First-principles data

In the lab, unstrained SnS (Pnma) shows a density of 5.08 g/cm³ (288 to 298 K). With r²SCAN, we obtain for beta-tin(II) sulfide ((010) biaxial strain, ε = -2%) a unit-cell parameter a of 4.005 Å, a cell length b of 11.94 Å, a c-axis length of 4.007 Å, a density of 5.226 g/cm³, a mean nearest-neighbour (NN) spacing of 2.587 Å and a minimum first-shell coordination distance d_min of Sn of 2.587 Å.

Calculations on Be2Cd3SSe4 (space group I-4m2) (+3% biaxial strain in the (001) plane) with HSE06 yield a unit-cell parameter a of 4.056 Å, a c-axis length of 28.68 Å, a density of 4.949 g/cm³, a mean nearest-neighbour (NN) spacing of 2.459 Å, a minimum first-shell coordination distance d_min of Se of 2.319 Å and a distance from selenium to the furthest atom in its first coordination sphere of 2.628 Å.

With HSE06+D3, we obtain for C6H4F4Br2P2 (space group P-1, No. 2) (at p = 1.5 GPa) a unit-cell parameter a of 5.782 Å, a cell length b of 6.301 Å, a c-axis length of 8.275 Å, a density of 2.424 g/cm³, a mean nearest-neighbour (NN) spacing of 1.334 Å and a minimum first-shell coordination distance d_min of C of 1.084 Å.

Experiment gives BP (F-43m) a density of 2.9 g/cm³. With HSE06, we obtain for boron monophosphide (space group P42/mnm, No. 136) a unit-cell parameter a of 5.530 Å, a c-axis length of 3.187 Å, a density of 2.847 g/cm³ and a mean nearest-neighbour (NN) spacing of 1.938 Å.

With r²SCAN, we obtain for MoWRu6Ge8 (space group R3, No. 146) a unit-cell parameter a of 6.918 Å, a c-axis length of 16.90 Å, a density of 10.43 g/cm³ and a mean nearest-neighbour (NN) spacing of 2.453 Å.

Calculations on CeCoSb2 (space group P4/nmm, No. 129) ((110) biaxial strain, ε = +1.6%) with GGA-PBEsol yield a unit-cell parameter a of 4.333 Å, a c-axis length of 9.511 Å, a density of 8.234 g/cm³, a mean nearest-neighbour (NN) spacing of 2.808 Å, a minimum first-shell coordination distance d_min of Co of 2.552 Å and a distance from cobalt to the furthest atom in its first coordination sphere of 2.552 Å.

With HSE06, we obtain for Sc2In2GaN5 (space group R-3m, No. 166) a unit-cell parameter a of 3.197 Å, a c-axis length of 38.51 Å, a density of 6.711 g/cm³ and a mean nearest-neighbour (NN) spacing of 2.237 Å.

With r²SCAN, we obtain for Ru2CoPt4Cu (space group P4/mmm, No. 123) a unit-cell parameter a of 3.840 Å, a c-axis length of 7.670 Å, a density of 16.23 g/cm³ and a mean nearest-neighbour (NN) spacing of 2.708 Å.

In experiments on Al2TiO5 (pseudobrookite, Cmcm), a = 3.6 Å (Cmcm setting, single-crystal X-ray diffraction, on the paper's own axes). In experiments on unstrained Al2TiO5 (Cmcm), the density is 3.702 g/cm³. With r²SCAN, we obtain for beta-Al2TiO5 (space group Cmcm) (+1% uniaxial strain along [001]) a unit-cell parameter a of 3.581 Å, a cell length b of 9.341 Å, a c-axis length of 9.762 Å, a density of 3.699 g/cm³, a mean nearest-neighbour (NN) spacing of 1.848 Å and a minimum first-shell coordination distance d_min of O of 1.827 Å.

Calculations on MgGa2SnN4 (space group Pmm2) (-2.4% uniaxial strain along [010]) with HSE06 yield a unit-cell parameter a of 3.280 Å, a cell length b of 6.434 Å, a c-axis length of 4.723 Å, a density of 5.639 g/cm³, a mean nearest-neighbour (NN) spacing of 1.961 Å and a minimum first-shell coordination distance d_min of Ga of 1.882 Å.

With GGA-PBEsol, we obtain for MnCo3Pd (space group Imm2, No. 44) ((010) biaxial strain, ε = -1.2%) (remark: doubtful) a unit-cell parameter a of 2.497 Å, a cell length b of 3.514 Å, a c-axis length of 12.67 Å, a density of 10.10 g/cm³, a mean nearest-neighbour (NN) spacing of 2.385 Å and a minimum first-shell coordination distance d_min of Mn of 2.358 Å.

With r²SCAN, we obtain for Cs2TlRhCl6 (space group Fm-3m, No. 225) a unit-cell parameter a of 10.67 Å, a density of 4.297 g/cm³ and a mean nearest-neighbour (NN) spacing of 2.707 Å.

With r²SCAN, we obtain for Pt2ZnSi2 (space group P-3m1) (at 8 GPa) a unit-cell parameter a of 4.059 Å, a c-axis length of 5.233 Å, a density of 11.38 g/cm³, a mean nearest-neighbour (NN) spacing of 2.411 Å and a mean distance between the silicon site and the 5 closest atoms of 2.494 Å.

When C4H12F4O2S2Sn2 (P-1) is measured, a = 5.672, b = 7.76, c = 7.88 Å (single crystal, 100 K, single-crystal X-ray diffraction, on the paper's own axes). Calculations on C4H12F4O2S2Sn2 (space group P-1, No. 2) (at p = 4.5 GPa) with r2SCAN+D3(BJ) yield a unit-cell parameter a of 5.138 Å, a cell length b of 7.320 Å, a c-axis length of 7.271 Å, a density of 3.183 g/cm³, a mean nearest-neighbour (NN) spacing of 1.377 Å and a minimum first-shell coordination distance d_min of S of 1.536 Å.

Experimentally, unstrained CaTiO3 (orthorhombic, Pnma) has a density of 4.1 g/cm³. Experimentally, unstrained CaTiO3 (tetragonal, I4/mcm) has a = 5.498, c = 7.783 Å (high-temperature phase, between 1498 and 1634 K). Calculations on tetragonal CaTiO3 (space group I4/mcm) (-0.75% uniaxial strain along [001]) with HSE06 yield a unit-cell parameter a of 5.374 Å, a c-axis length of 7.696 Å, a density of 4.062 g/cm³, a mean nearest-neighbour (NN) spacing of 2.034 Å, a minimum first-shell coordination distance d_min of O of 1.924 Å and a distance from oxygen to the furthest atom in its first coordination sphere of 1.945 Å.

With GGA-PBEsol, we obtain for Pd2AuIn4 (space group C2/m, No. 12) a unit-cell parameter a of 7.271 Å, a cell length b of 4.278 Å, a c-axis length of 9.818 Å, a density of 9.755 g/cm³, a mean nearest-neighbour (NN) spacing of 2.725 Å and a β (conventional cell) of 104.3 deg.

With r²SCAN, we obtain for Co4Cu5Ni (space group P2/m) (+1.6% uniaxial strain along [100]) a unit-cell parameter a of 4.558 Å, a cell length b of 2.432 Å, a c-axis length of 10.41 Å, a density of 9.001 g/cm³, a mean nearest-neighbour (NN) spacing of 2.429 Å and a minimum first-shell coordination distance d_min of Cu of 2.432 Å.

Calculations on BaFePtP2 (space group F222, No. 22) (-4.5% uniaxial deformation along [110]) with GGA-PBEsol yield a unit-cell parameter a of 5.439 Å, a cell length b of 5.312 Å, a c-axis length of 12.71 Å, a density of 8.142 g/cm³, a mean nearest-neighbour (NN) spacing of 2.493 Å and a minimum first-shell coordination distance d_min of Ba of 3.253 Å.

With GGA-PBEsol, we obtain for CoPdNi (space group Imm2, No. 44) ((001) biaxial strain, ε = +1.6%) a unit-cell parameter a of 2.631 Å, a cell length b of 3.595 Å, a c-axis length of 7.691 Å, a density of 10.23 g/cm³, a mean nearest-neighbour (NN) spacing of 2.518 Å and a minimum first-shell coordination distance d_min of Co of 2.521 Å.

With r²SCAN, we obtain for Zn2SSe (space group R3m) (at 3 GPa) a unit-cell parameter a of 3.856 Å, a c-axis length of 18.92 Å, a density of 4.944 g/cm³, a mean nearest-neighbour (NN) spacing of 2.332 Å, a minimum first-shell coordination distance d_min of Zn of 2.300 Å and a distance from zinc to the furthest atom in its first coordination sphere of 2.422 Å.

Experiment gives ZnTe (cubic, F-43m) at ambient pressure a density of 5.636 g/cm³ (single crystal, 298 K). Calculations on zinc telluride (space group Pnma, No. 62) (at p = 1 GPa) with r²SCAN yield a unit-cell parameter a of 8.838 Å, a cell length b of 4.240 Å, a c-axis length of 6.136 Å, a density of 5.574 g/cm³, a mean nearest-neighbour (NN) spacing of 2.588 Å and a minimum first-shell coordination distance d_min of Te of 2.588 Å.

Calculations on Sc2CuC2 (space group C2/m, No. 12) (-1% uniaxial deformation along [001]) with r²SCAN yield a unit-cell parameter a of 10.33 Å, a cell length b of 4.685 Å, a c-axis length of 6.508 Å, a density of 4.295 g/cm³, a mean nearest-neighbour (NN) spacing of 2.034 Å and a minimum first-shell coordination distance d_min of Sc of 2.181 Å.

Calculations on Cu2TiSe2Te (space group Imm2) (-1.5% biaxial strain in the (001) plane) with HSE06 yield a unit-cell parameter a of 4.039 Å, a cell length b of 11.63 Å, a c-axis length of 5.992 Å, a density of 5.434 g/cm³, a mean nearest-neighbour (NN) spacing of 2.423 Å and a minimum first-shell coordination distance d_min of Cu of 2.424 Å.

Experiment gives CF5NS2 (P-1) a = 4.851, b = 7.407, c = 7.946 Å (single crystal, low-temperature single-crystal X-ray diffraction, on the paper's own axes). Calculations on CF5NS2 (space group P-1, No. 2) (at p = 6 GPa) with HSE06+D3 yield a unit-cell parameter a of 4.505 Å, a cell length b of 6.709 Å, a c-axis length of 7.120 Å, a density of 2.876 g/cm³, a mean nearest-neighbour (NN) spacing of 1.486 Å and a minimum first-shell coordination distance d_min of F of 1.563 Å.